Computed values

| formula | symmetry | theory | isotropic modulus of rigidity [GPa] | polycrystalline Young's modulus E [GPa] | polycrystalline Poisson's ratio ν | elastic stiffness constant C11 [GPa] | elastic stiffness constant C12 [GPa] | elastic stiffness constant C13 [GPa] | experimental value |
|---|---|---|---|---|---|---|---|---|---|
| bcc elemental potassium | - | LAK | 1.28 | 3.46 | 0.346 | 4.3 | 3.4 | 3.4 | shear modulus = 1.3 GPa (bcc), Young's modulus = 3.4 GPa, Poisson's ratio = 0.35 (bcc, polycrystal, derived from measured elastic moduli), C11 = 3.71 GPa (single crystal, 298 K), C12 = 3.1 GPa (300 K) |
| rhombohedral germanium(II) telluride | - | vdW-DF-cx | 31.5 | 75.4 | 0.198 | 102 | 17.4 | 24.9 | shear modulus = 23.4 GPa (ultrasonic pulse-echo time of flight), Young's modulus = 58.5 GPa (rhombohedral, ceramic, 300 K, derived from ultrasonic sound velocities), Poisson's ratio = 0.25 (rhombohedral, ceramic, 300 K, derived from ultrasonic sound velocities) |
| rock-salt lithium chloride | Fm-3m | SCAN | 24.3 | 59.3 | 0.222 | 62.1 | 22.3 | 22.3 | shear modulus = 20.04 GPa (rock salt, 300 K, Hill average of single-crystal constants, ultrasonic pulse), Young's modulus = 47.97 GPa (NaCl structure, polycrystal, 298 K, Voigt-Reuss-Hill average of single-crystal constants, from single-crystal elastic constants), Poisson's ratio = 0.248 (rock salt, 295 K, Hill average of measured single-crystal constants, ultrasonic pulse), C11 = 49.4 GPa (300 K), C12 = 23.1 GPa (single crystal, 295 K) |